According to r2SCAN+rVV10, trigonal copper indium diselenide (No. 156) has a density ρ of 6.35 g/cm3, a decomposition energy (negative if stable) of 92 meV per atom and a cohesive energy of the solid of 3.49 eV per atom. In the lab, CuInSe2 (I-42d) shows a cohesive energy of 3.239 eV per atom (mass spectrometry). In the lab, CuInSe2 (chalcopyrite, I-42d) shows a density of 5.65 g/cm³.
According to r2SCAN+rVV10, an orthorhombic CsEuF₆Mg(011) slab (No. 74) (remark: may be polar) has a surface energy per unit area of 0.6 J/m^2.
At the PBEsol level, Ti2CrMn2C2 (I4/mmm) shows a net magnetization of 0.3 μB/atom.
At the r²SCAN level, Mn5Si3-type pentatitanium trisilicide shows a volume of 15 Å³/atom. When it is measured, the volume is 15.57 Å³/atom (diffraction).
According to r²SCAN, tetragonal CMnMo (No. 123) has an elastic shear modulus of 104 GPa and a Young's modulus E of 269 GPa.
According to r²SCAN, Ba5NiO2 (P-1) (remark: the magnetic order is undecided) has a net magnetization of 0.0 μB/atom.
According to r2SCAN+U, MnSc2AlO6 (P-6m2) (remark: the magnetic order is undecided) has a maximum atomic magnetic moment μ_max of 3.18 Bohr magnetons and a saturation magnetisation μ_0M_s of 0.00 T.
At the r2SCAN+U level, tetragonal AuF₃Mn (No. 139) shows a volume of 17 Å³/atom.
At the r²SCAN level, Sc4CoRu7Sb4 (P-43m) shows a compression modulus of 189 GPa.
At the r²SCAN level, trigonal Al₁₀CrFe (No. 149) shows a maximum atomic magnetic moment μ_max of 2.26 Bohr magnetons, a saturation magnetisation μ_0M_s of 0.00 T, a magnitude of the spin polarisation of the Fermi-level density of states of 0.00 % and an energy advantage of parallel spin alignment over the best alternative arrangement of -84 meV per magnetic atom.
At the r²SCAN level, tetragonal Al₈Fe₄Zr (No. 139) shows a net magnetization of 0.5 μB/atom.
At the r²SCAN level, a cubic Be₂IrMn(110) slab (No. 225) shows an electron work function of 4.8 eV.
According to r²SCAN, a tetragonal CrLi₈MnO₈P₄(102) slab (No. 81) has a surface energy per unit area of 0.8 J/m^2.
At the r²SCAN level, a trigonal Ca₂F₁₂Li₂LuNd(01-12) slab (No. 143) shows a surface energy per unit area of 0.7 J/m^2.
According to r2SCAN+U, Li4Ni3Pd3Nb2O16 (P1) has a volume of 11 Å³/atom.
At the r²SCAN level, monoclinic Al₃O₆Tc (No. 13) shows a density ρ of 5.02 g/cm3 and a cohesive energy of the solid of 6.17 eV per atom.